Compound, Space group, Case, Method, Remark, Volume [Å³ per atom], measured
rutile (TiO2), -, ε_biax = +0.5% in the (001) plane, DFT-LDA, -, 10.2, unstrained TiO2 (P42/mnm): volume = 10.38 Å³/atom (diffraction)
GaAlBN3, P63mc, -, PBE+D3(BJ), -, 13.4, -
ordered In0.5Al0.5As0.75P0.25, Amm2, -, r²SCAN, -, 24.8, -
alpha-LiAlO2, R-3m, -, GGA-PBEsol, -, 8.0, "LiAlO2 (P41212): volume = 10.43 Å³/atom (345 K, diffraction)"
monoclinic AlNbO4, -, ε_biax = +1.5% in the (100) plane, PET-OMAD-S (machine-learned potential), -, 12.0, -
SrAg2Si2, I4/mmm, -, r²SCAN, -, 20.2, volume = 20.11 Å³/atom (diffraction)
Ru, -, ε_biax = +3% in the (10-10) plane, GGA-PBEsol, -, 13.9, unstrained Ru (P63/mmc): volume = 13.57 Å³/atom (diffraction)
BaSrCuO3, C2/m, "C2/m-ordered, unlike-pair fraction 56%", SevenNet-l3i5 (machine-learned potential), -, 16.3, -
ordered Ba0.5Sr0.5TiO3, Amm2, -, GGA-PBE, -, 12.8, -
ordered ZrSi0.75Ge0.25, P2/m, -, PET-MAD-S 1.6 (machine-learned potential), -, 18.8, -
VWN2, R-3m, at 20 GPa, GGA-PBE, doubtful, 9.1, -
B4N3As, Pmm2, -, GFN1-xTB (tight binding), doubtful: it relaxed to a cell whose proportions differ from the given one's by over 8%, 10.3, -
GaAl2, P-3m1, -, r²SCAN, -, 16.4, -
ordered WSe1.5S0.5, R3m, -, r²SCAN+D3(BJ), -, 19.9, -
Co3NiSi4, R3, ε_biax = -1% in the (0001) plane, GFN1-xTB (tight binding), -, 11.6, -
willemite-II Si3N4, I-43d, -, GFN1-xTB (tight binding), -, 10.4, "Si3N4 (P63/m): volume = 10.39 Å³/atom (150 K, diffraction)"
PtGe, F-43m, -, CHGNet 0.3.0 (machine-learned potential), -, 22.5, PtGe (Pnma): volume = 16.08 Å³/atom (diffraction)
TaMo2, Fmmm, -, EAM (force field), -, 16.3, -
V4C3N, Pm-3m, -, GGA-PBEsol, -, 8.7, -
Sc3AlN4, Cmmm, -, r²SCAN, -, 10.7, -
CoPd, P63/mmc, -, GGA-PBEsol, -, 12.8, -
LiCdAuSn, F-43m, -, PET-OMat-S (machine-learned potential), -, 19.9, -
In3AlN4, Cm, +1.5% biaxial strain in the (001) plane, r²SCAN, -, 14.4, -
trigonal Te, P3221, -, GGA-PBEsol, -, 32.0, volume = 33.99 Å³/atom (diffraction)